| Crystal | Symmetry | Case | Method | Remark | Result | observed |
|---|---|---|---|---|---|---|
| ordered Ge0.4Sn0.6 | R3m | +3% isotropic strain within the (0001) plane | PET-OMAD-S (machine-learned potential) | - | energy relative to the unstrained cell 14.93 meV/atom; mean in-plane stress, positive in tension 2.523 GPa | - |
| ordered AlAs0.5Sb0.5 | P3m1 | - | MACE-MPA-0 (machine-learned potential) | - | shear modulus (Hill average) 28.74 GPa; Young's modulus (Hill average) 74.53 GPa; elastic constant C11 97.31 GPa; elastic constant C12 41.94 GPa; elastic constant C13 38.01 GPa; elastic constant C33 121.1 GPa | - |
| CaZn4O5 | C2/m | - | HSE06 | - | density 6.018 g/cm³; mean distance to the nearest neighbour 2.099 Å; lattice constant a 10.22 Å; lattice constant b 3.098 Å; lattice constant c 7.604 Å; β of the conventional cell 119.0 ° | - |
| wurtzite ZnSe | P63mc | -1.5% biaxial strain in the (10-10) plane | PBEsol | without LO-TO splitting | highest zone-center phonon 225 cm⁻¹ | unstrained ZnSe (zinc blende, F-43m): highest zone-centre phonon 205 cm⁻¹ (powder, 300 K, Raman scattering) |